Computed values

formula  space group  system  method  remark  result  experimental value
MnPtSe₃S  Pm, No. 6  -  SCAN+rVV10  doubtful: the cell isn't fully relaxed  ΔE_f -0.58 eV per atom  -
InAl3As2Sb2  P3m1  -  HSE06  -  electron effective mass 0.15 m₀  -
In4Al2N3P3  Cm  neutral In vacancy (next to 3 N and 1 P), 36-atom cell  SG4  -  mean density of states in a window of roughly ±0.4 eV centred on E_F 0.261 states/eV per atom  -
Au₃In₄Bi₃ (112̄0)  P3m1, No. 156  6.7 Å thick  HSE06  doubtful: it includes the strain energy of another functional's geometry  E_surf 0.34 J/m²  -
Rh₂AgZn₃ (010)  Cmmm, No. 65  12.7 Å thick  PET-MAD-S 1.6 (machine-learned potential)  -  E_surf 1.65 J/m²  -
Zn₃Hg₂Se₂Te₃  Cm, No. 8  -  AM05  -  calculated energy band gap 0.32 eV  -
MgScAu₂  Fm3̄m, No. 225  neutral Mg vacancy, 64-atom supercell, referenced to the pure elements  PBEsol  doubtful  defect formation energy 2.08 eV  -
TiNbRu₂ (110)  P4/mmm, No. 123  10.8 Å thick  r2SCAN  doubtful  mean density of states in a window of roughly ±0.2 eV centred on E_F 0.657 states/eV per atom  -
ordered In₀.₆₂₅Al₀.₃₇₅As  Pm, No. 6  neutral In-on-As antisite defect (site 3 of 8), 32 atoms per supercell  r2SCAN  -  avg. 1NN radial relaxation around the defect (+ outward, − inward) 0.130 angstrom; largest displacement magnitude among host-lattice atoms 0.249 angstrom  -
LiSr₃IrO₆  R3̄c, No. 167  Sr-site La, 1 of 12 replaced  PET-OMat-S (machine-learned potential)  -  energy of substitution -2.13 eV  -
W4C3Si  P63/mmc  In substituting for Si, 16.7% In  PBEsol  -  mean density of states in a window of roughly ±0.4 eV centred on E_F 0.532 states/eV per atom  -
CdSiSb2  -  (110) film, about 9 Å thick (on the ordered crystal's own axes), with P for the outermost Sb  r2SCAN  -  E_vac − E_CBM 4.49 eV  -
NiGe  P213  -  PBEsol  -  volume 12.6 Å3/atom  NiGe (Pnma): volume 13.40 Å³/atom (diffraction)
YbRu₂Si₂  I4/mmm, No. 139  neutral Yb vacancy, 25-atom supercell, referenced to the pure elements  BEEF-vdW  -  defect formation energy 4.20 eV  -
CuAgZn₄Al₂Se₈  Cm, No. 8  -  HSE06  -  ΔE_f -0.78 eV per atom  -
ordered Sr₀.₇Ca₀.₃  P1̄, No. 2  -  PBEsol  -  volume 48.3 Å3/atom  -
AmOCl (100)  P4/nmm, No. 129  7.9 Å thick  PBEsol  doubtful  electron work function 4.14 eV  -
Au4GeSb3  Pm-3m  Ni substituting for Au (next to 6 Sb), 1 in 16  r²SCAN+rVV10  doubtful  energy of substitution -0.20 eV  -
IrPTe  Pbca, No. 61  -  HSE06  -  a 6.034 angstrom; b-axis length 6.059 angstrom; cell length c 12.21 angstrom; mass per unit volume 10.44 g/cm^3; average nearest-neighbor distance ⟨d_NN⟩ 2.415 angstrom; minimum interatomic distance 2.369 angstrom  -
TaNb₂Mo₃ (110)  Amm2, No. 38  7.8 Å thick  r²SCAN+SOC  doubtful: it includes the strain energy of another functional's geometry  E_surf 3.02 J/m²  -
SrZn₂AlSi (100)  I4mm, No. 107  6.4 Å thick  PBEsol  -  E_surf 1.05 J/m²  -
Ga2In3P2Sb3  Cm  -  r2SCAN  -  a 7.484 angstrom; b-axis length 4.339 angstrom; cell length c 17.88 angstrom; mass per unit volume 5.261 g/cm^3; average nearest-neighbor distance ⟨d_NN⟩ 2.549 angstrom; average distance from In to its 4 nearest neighbors 2.704 angstrom  -
Pb₄SnSe₄Te  Cm, No. 8  -  BEEF-vdW  doubtful: it includes the strain energy of another functional's geometry  ΔE_f -0.52 eV per atom  -
Al₂SnSe  I4̄2d, No. 122  -  r²SCAN-L  doubtful  directionally averaged hole effective mass (harmonic mean) 0.536 m₀  -
Rb2CdSn  Cmcm  neutral Sn vacancy, 32-atom cell  HSE12  -  max. atomic spin moment m_s 0.000 μ_B  -
ScTiSi  -  (001)-oriented slab, ~7 Å thick, indexed on the ordered crystal's axes, outermost Sc replaced by Y  r2SCAN  -  mean density of states in a window of roughly ±0.2 eV centred on E_F 0.670 states/eV per atom  -
Sc₃In₃Ga₂N₈  P2/m, No. 10  neutral In vacancy (site 2 of 2), 32-atom supercell, referenced to the pure elements  LDA  doubtful: it includes the strain energy of another functional's geometry  defect formation energy 3.90 eV  -
BeAg₂SnS₄  I4̄, No. 82  -  r²SCAN+D3(BJ)  doubtful: it includes the strain energy of another functional's geometry  ΔE_f -0.60 eV per atom  -
Pd₅Au₂Zn₂ (010)  C2/m, No. 12  6.0 Å thick  HISS  -  electron work function 4.84 eV  -
CsKMoOF₅  Imm2, No. 44  -  PBEsol  doubtful: the cell and its end members may not have kept one structure  ΔE_mix vs. I4mm Cs₂MoOF₅ and I4mm K₂MoOF₅ 8.015 meV atom⁻¹  -
Mg₃Ru  I4/mmm, No. 139  -  HISS  -  mean density of states in a window of roughly ±0.2 eV centred on E_F 0.415 states/eV per atom  -
Ga4P3Sb  Amm2  -  r2SCAN  -  calculated maximum gap around the Fermi energy 0.458 eV; calculated energy of the lowest unoccupied state relative to the highest occupied state 0.458 eV  -